PBEsol, Reuss's bound at 300 K gives cubic BaSi2 a bulk modulus in the Reuss approximation at 300 K calculated with the PBEsol functional of 55.3 GPa. Measurements on BaSi2 (Pnma) find a bulk modulus of 27.94 GPa (powder, high-pressure X-ray diffraction).
PBEsol, Reuss's bound at 300 K gives the lithium manganese zirconium chloride Li4MnZr2Cl12 [Cmmm] a bulk modulus in the Reuss approximation at 300 K calculated with the PBEsol functional of 16.2 GPa.